[OFR2] Y3AgAl3Ge2 [P-62m]: formation energy from the elements = -0.67 eV per atom
[HSE06] AsCu3Se4 [P-43m]: Poisson's ratio from the Hill-averaged bulk and shear moduli = 0.324, longitudinal sound speed in the polycrystalline material = 4.202 km/s, transverse acoustic velocity v_T in polycrystalline form = 2.145 km/s, Debye temperature (elastic) = 256.9 K; vs measured: AsCu3Se4 (I-42m): longitudinal speed of sound 3.5 km/s (298 K, ultrasound), transverse speed of sound 2.1 km/s (298 K, ultrasound); AsCu3Se4 (sphalerite, F-43m): Debye temperature 169 K
[LDA] Pt2Si [Fm-3m]: formation energy from the elements = -0.74 eV per atom; vs measured: Pt2Si (I4/mmm): formation enthalpy -190 kJ/mol (298.15 K, calorimetry)
[PBEsol] Ba2O6YZr [C2/m], (001) in-plane biaxial strain of -1.2% (remark: without LO-TO splitting): highest-frequency Γ mode without LO–TO splitting = 719 cm⁻¹